Within DFT (PBEsol), B2 LaMg is found to have a volume of 29.8 Å³ per atom. In the lab, LaMg (Pm-3m) shows a volume of 31.05 Å³/atom (diffraction).
Within PBE+D3(BJ), WVS3Se (P3m1) (+3% uniaxial strain along [11-20], other dimensions held) is found to have a net moment of 0.14 μB per atom.